Simulation summary

| Crystal | Symmetry | System | Theory | Remark | Volume [Å³ per atom] | expt. |
|---|---|---|---|---|---|---|
| Ta3NbW2C3 | P3m1 | P3m1 configuration, 25% heteroatomic pairs | r2SCAN+SOC | - | 13.3 | - |
| FeRuPtAu5 | Pmm2 | - | SevenNet-0 (machine-learned potential) | doubtful: it relaxed to a cell whose proportions differ from the given one's by over 8% | 16.7 | - |
| rutile NiF2 | - | - | SevenNet-0 (machine-learned potential) | - | 11.5 | volume = 11.11 Å³/atom (diffraction) |
| GaAlP2 | P3m1 | - | r2SCAN+SOC | - | 20.4 | - |
| Y2Cr2C3 | C2/m | - | HSE | - | 13.1 | - |
| LaYO3 | R-3 | -1.5% biaxial strain in the (11-20) plane | PET-MAD-S 1.6 (machine-learned potential) | - | 15.7 | - |
| Pt4NiAg | P4/mmm | opposite spins on successive (100) layers | r²SCAN | - | 14.9 | - |
| distorted-rutile NbO2 | I41/a | - | HSE | - | 11.6 | volume = 11.72 Å³/atom (diffraction) |
| TaMnIr6 | P4/mmm | - | MACE-MPA-0 (machine-learned potential) | - | 14.7 | - |
| Zr2IrSi2 | Immm | - | PET-OMat-S (machine-learned potential) | - | 16.9 | - |
| Hf3ZrPd4Ge4 | Pm | (001) in-plane biaxial strain of -1% | PBE0 | - | 16.6 | - |
| Y2LuHf3Ir6 | Immm | - | r²SCAN | - | 18.3 | - |
| VPt5 | P4/mmm | - | MS1 | - | 14.4 | - |
| TbPtAs | P42/mmc | - | GGA-PBEsol | - | 22.0 | - |
| C2Cl6Zn | P21/c | at 2 GPa | r2SCAN+D3(BJ) | - | 21.3 | - |
| CsGaTe2 | Ama2 | - | GGA-PBEsol | - | 44.6 | CsGaTe2 (C2/c): volume = 38.40 Å³/atom (diffraction) |